Benchmark for γ′-Fe3NiN

### Lattice constant a
| source | value | notes |
|---|---|---|
| r2SCAN | 3.776 Å | calculated |
| PBE | 3.775 Å | calculated |
| PBEsol | 3.716 Å | calculated |
| expt. | 3.79 Å | cubic antiperovskite |
| expt. | 3.784 Å | cubic, Fe4N type |

### Net moment
| source | value | notes |
|---|---|---|
| revPBE | 1.653 μB/atom | calculated |
| PBE | 1.538 μB/atom | calculated |
| r2SCAN | 1.774 μB/atom | calculated |
| PBEsol | 1.525 μB/atom | calculated |
| TM | 1.623 μB/atom | calculated |
| r²SCAN+rVV10 | 1.77 μB/atom | calculated |
| optB88-vdW | 1.552 μB/atom | calculated |
| LDA | 1.183 μB/atom | calculated |
| BLYP | 1.555 μB/atom | calculated |
| RPBE | 1.525 μB/atom | calculated |
| rSCAN | 1.728 μB/atom | calculated |
| SCAN | 1.728 μB/atom | calculated |
| WC | 1.569 μB/atom | calculated |
| revTPSS | 1.611 μB/atom | calculated |
| expt. | 1.43 μB | saturation moment per atom, powder |
| expt. | 1.44 μB | saturation moment per atom |